Computed values

## Ta3RhGe2C in P3m1
r²SCAN results
volume: 15.0 Å³/atom

## NaZr4C2O4 in P2/m
r²SCAN results
volume: 13.9 Å³/atom

## SrPr2Sc2O7 in Cmc21
r2SCAN+rVV10 results
volume: 13.9 Å³/atom

## Fe7CrMo12O48 in P1
r2SCAN+U results
volume: 16.2 Å³/atom

## Ga7As5Se3 in P213
r2SCAN+rVV10 results
volume: 23.2 Å³/atom

## InGaO3 in Pna21
HSE06 results
volume: 11.9 Å³/atom
experiment: InGaO3 (P63/mmc): volume = 11.42 Å³/atom (diffraction)

## MgIn2GeN4 in I-42m
r²SCAN results
volume: 13.6 Å³/atom

## Cs2LiAlAs2 in Ibam
optB86b-vdW results
volume: 28.5 Å³/atom

## Sr3Zn2Sc2As2O5 in I4/mmm
r²SCAN results
volume: 16.5 Å³/atom

## Ba3Ta4O12 in P4/mmm
r²SCAN results
volume: 13.9 Å³/atom

## RbF in Pm-3m
r2SCAN+rVV10 results
volume: 18.7 Å³/atom
experiment: RbF (Fm-3m): volume = 22.43 Å³/atom (diffraction)

## Hf4Ge2Si4SbTe in Amm2
GGA-PBEsol results
volume: 18.1 Å³/atom